Simulation summary

r²SCAN run on NbTe2 (space group No. 205), in the unit cell of ReTe2 finished: calculated electronic band gap = 0.00 eV; vs experiment: unstrained NbTe2 (phase not stated): band gap = 0 eV (metallic, no gap)
MACE-MPA-0+D3(BJ) (machine-learned potential) run on SrPbTi2O6 (space group No. 123), -1% biaxial strain parallel to (001) finished: volume per atom = 12.0 A^3/atom
GGA-PBE run on ordered ZnS0.5Se0.5 (space group No. 115) finished: calculated lowest direct bandgap = 1.488 eV
WC run on orthorhombic LaScO3 (space group No. 62), +2% biaxial strain parallel to (001) finished: calculated electronic band gap = 3.89 eV; vs experiment: unstrained LaScO3 (Pnma): band gap = 6.0 eV (onset of optical conductivity)
LDA (VWN) run on TiO2 (space group No. 141), in the unit cell of HfO2 finished: calculated lowest direct bandgap = 1.983 eV; vs experiment: unstrained TiO2 (anatase, I41/amd): smallest direct gap = 3.5 eV
GGA-PBEsol run on CoPdSi2 (space group No. 4), +1% biaxial strain parallel to (100) finished: mean density of states in a window of roughly ±0.2 eV centred on E_F = 0.425 states/eV per atom, elastic strain energy = 1.789 meV per atom, average in-plane stress (σ_xx + σ_yy)/2 (tensile > 0) = 2.379 GPa
SevenNet-0 (machine-learned potential) run on Ca2ZnO3 (space group P-6m2) finished: Voigt–Reuss–Hill shear modulus = 31.57 GPa, Young's modulus (Voigt–Reuss–Hill average) = 84.83 GPa, C11 = 117.6 GPa, C12 = 89.34 GPa, C13 = 56.45 GPa, C33 = 176.0 GPa
PBE+D3(BJ) run on MoReS3Se (space group No. 156), -0.5% biaxial strain parallel to (0001) finished: cell parameter a = 3.118 angstrom, lattice constant c = 12.38 angstrom, ρ_calc = 7.290 g/cm³, mean nearest-neighbor separation = 2.416 angstrom, d_min(Re–first shell) = 2.362 angstrom, distance from rhenium to the furthest atom in its first coordination sphere = 2.586 angstrom